Computed values

In the lab, NaYF4 (alloy, P-6) shows a formation enthalpy of -2311 kJ/mol (298 K, oxide melt solution calorimetry).
Q: What does rev-vdW-DF2 give for sodium yttrium tetrafluoride [R3̄m] (remark: doubtful: it includes the strain energy of another functional's geometry)?
A: The enthalpy of formation is -3.76 eV atom⁻¹.

Q: What does SevenNet-l3i5 (machine-learned potential) give for strontium nickel germanide (SrNi₂Ge₂) [I4/mmm]?
A: The enthalpy of formation is -0.53 eV atom⁻¹.